DFT results

| Formula | Space group | Case | Method | Remark | Result | measured |
|---|---|---|---|---|---|---|
| VSiSb | P4/nmm | vanadium-site Zr, 1 in 8 | TPSS | doubtful: it includes the strain energy of another functional's geometry | energy of substitution -0.29 eV | - |
| UIr₂Ge₂ | P4/nmm | - | HSE06 hybrid DFT | not the ground state | density of electronic states g(E) within roughly 0.2 eV on either side of the Fermi level 0.375 states/eV per atom; spin polarization near EF 15.84 %; maximum spin magnetic moment on a single atom 2.156 μB | - |
| B2 TiRu | Pm3̄m | - | DFT-LDA | doubtful: it includes the strain energy of another functional's geometry | formation enthalpy -0.76 eV/atom | formation enthalpy = -154 kJ/mol (by calorimetry) |
| RuNi₅(0 1 0) surface | Pmmn | 11.2 Å film | HSE06 hybrid DFT | - | vacuum work function 4.44 eV | - |
| RuIrCu | P4/nmm | - | MACE-MPA-0 (machine-learned potential) | - | elastic stiffness coefficient c44 145.9 GPa; VRH Poisson's ratio 0.275; polycrystalline P-wave velocity 5.182 km/s; S-wave velocity of the polycrystalline material 2.889 km/s; Debye temperature derived from elastic moduli 402.0 K | - |
| K₂HgCl₄(0 0 1) surface | C2/m | 6.9 Å film | r2SCAN meta-GGA | - | surface energy 0.14 J/m^2 | - |
| NiGe₄(1 0 1) surface | P4/nbm | 7.6 Å film | DFT-LDA | doubtful: it includes the strain energy of another functional's geometry | surface energy 0.74 J/m^2 | - |
| CuSn₂Sb₃ | Cc | Sn-site In (site 2 of 2), 1 in 12 | GAM | - | density of electronic states g(E) within roughly 0.4 eV on either side of the Fermi level 0.197 states/eV per atom | - |
| ZrSn3S7Se | Pm | sheet, 2 layers | rVV10 | doubtful: the gap is so narrow that the bands may be inverted | hole conductivity effective mass (directional harmonic mean) 0.328 mₑ | - |
| Pd6Te5S | R32 | - | MS-PBEl | doubtful: it includes the strain energy of another functional's geometry | enthalpy of mixing ΔH_mix from the P63/mmc end members PdTe and PdS 20.89 meV per atom | - |
| RhNi₃(0001) surface | P6₃/mmc | 4.1 Å film | r2SCAN meta-GGA | - | ⟨dNN⟩ 2.457 Å; height difference between the highest and lowest nuclei in the film 2.041 Å; shortest interatomic contact 2.443 Å | - |
| Pt₂NiCu₃ | C2/m | - | r2SCAN meta-GGA | - | formation enthalpy -0.12 eV/atom | - |
| Ti₂PtNiCu₂Al₂ | P4̄m2 | - | r2SCAN meta-GGA | - | density of electronic states g(E) within roughly 0.4 eV on either side of the Fermi level 0.448 states/eV per atom | - |
| FeCo4Pd4Pt | Pmm2 | - | r2SCAN meta-GGA | - | magnetic moment per atom 1.30 μB per atom | - |
| Pb₆S₅Te(1 0 0) surface | C2/m | 10.4 Å film | HSE06 hybrid DFT | - | CBM depth below vacuum 3.05 eV | - |
| Al3NP2 | Imm2 | Ge substituting for N, 1 in 9 | r2SCAN meta-GGA | doubtful | energy of substitution 4.14 eV | - |
| Sr₃Ti₂O₆ | I4/mmm | - | DFT (PBEsol) | - | computed bandgap 0.00 eV | - |
| CaPdIn₆ | P4/mmm | - | optPBE-vdW | - | mean atomic volume 26.8 Å^3/atom | - |
| ordered NbAs₀.₃₇₅P₀.₆₂₅ | Amm2 | neutral Nb monovacancy (site 6 of 6), 32-atom cell, from the pure elements | LAK | doubtful: it includes the strain energy of another functional's geometry | formation enthalpy 4.01 eV | - |
| Ga₂SSeTe | Cm | - | HSE06 hybrid DFT | - | mean atomic volume 26.9 Å^3/atom | - |
| Hf₅In₃ | P6₃/mcm | neutral Hf monovacancy (8-fold site), 32-atom cell | r2SCAN meta-GGA | - | density of electronic states g(E) within roughly 0.4 eV on either side of the Fermi level 0.810 states/eV per atom | - |
| Y₅PtSe₄(1 0 0) surface | I4/mmm | 4.0 Å film | PET-OMat-S (machine-learned potential) | - | surface energy 0.90 J/m^2 | - |
| Ba₃RuCu₂O₉ | P3̄m1 | neutral O monovacancy (next to 2 Cu), 30-atom cell | r2SCAN meta-GGA | - | average outward breathing displacement of the defect's nearest neighbours 0.188 Å; maximum change in position of a host atom 0.211 Å | - |
| inverse perovskite Ba₃GeO(0 0 1) surface | Pnma | 14.9 Å film | HISS | doubtful: it includes the strain energy of another functional's geometry | surface energy 0.46 J/m^2 | - |